Mg2HgZnSeTe3 in Pmm2 by DFT (PBEsol) → bulk modulus 43 GPa
Ni4Ag in No. 87 by DFT (PBEsol) → calculated band-gap energy 0.0 eV
Ba2CoNi3P8 in No. 115 by SevenNet-l3i5 (machine-learned potential) → E_form -0.7 eV/atom
ordered SrMn2Sn0.5Si1.5 in No. 38 by HSEsol → DOS within ~0.2 eV of EF 0.317 states/eV per atom, spin polarization near EF 15.51 %, maximum local spin moment 3.776 μB
YHCl2 in P63/mmc, -0.5% uniaxial strain along [1-100] by DFT-LDA → direction-averaged hole mass mh (harmonic mean) 1.631 mₑ
monteponite (cadmium monoxide), +2.25% [001] uniaxial strain, lateral dimensions fixed by PET-OMAD-S (machine-learned potential) → strain-induced change in total energy 3.807 meV atom⁻¹, uniaxial stress (tension positive) 4.026 GPa
C2H6O6 in No. 14, at 1.5 GPa by PET-MAD-S 1.6+D3(BJ) (machine-learned potential) (remark: without LO-TO splitting) → highest optical phonon frequency at Γ 3145 1/cm; vs experiment: C2H6O6 (P21/c) at ambient pressure: highest zone-centre phonon = 3498 cm⁻¹ (295 K, polarized infrared reflectance)
Au6Sn5 in No. 15, biaxially strained by +0.75% in the (001) plane by hybrid DFT (HSE06) → DOS within ~0.4 eV of EF 0.334 states/eV per atom, strain-induced change in total energy 0.122 meV atom⁻¹, mean in-plane normal stress in the tension-positive convention 0.156 GPa
ZrCr2AlC2 in No. 194, in the TiCr2AlC2 lattice by PET-OMat-S (machine-learned potential) → bulk modulus 230 GPa
ZrNbCN in No. 51, biaxially strained by +1% in the (001) plane by DFT (r2SCAN) → cell parameter a 5.481 Å, lattice constant b 3.163 Å, c 5.462 Å, density ρ 7.370 g/cm³, avg. NN distance rNN 2.267 Å, shortest bond length from C to its first coordination sphere 2.268 Å
SnTaMoS6 in P3m1 by DFT-LDA → DOS within ~0.2 eV of EF 0.344 states/eV per atom
CsOsF6 in R-3m by DFT (PBEsol) → lowest Γ-point phonon frequency excluding acoustic modes (imaginary reported as negative) -28.78 1/cm
NiPtCuAl3 in No. 25, at 5 GPa by DFT (r2SCAN) → longest Al bond length in the first coordination shell 2.930 Å, volumetric strain -3.649 %
Ir3Pt2Ni in No. 12 by OFR2 → DOS within ~0.2 eV of EF 1.362 states/eV per atom
HfRuGe in No. 62 by hybrid DFT (HSE06) → calculated band-gap energy 0.0 eV
CsMgBiBr6 in No. 163 by hybrid DFT (HSE06) → calculated minimum vertical band gap 4.544 eV, direction-averaged hole mass mh (harmonic mean) 7.285 mₑ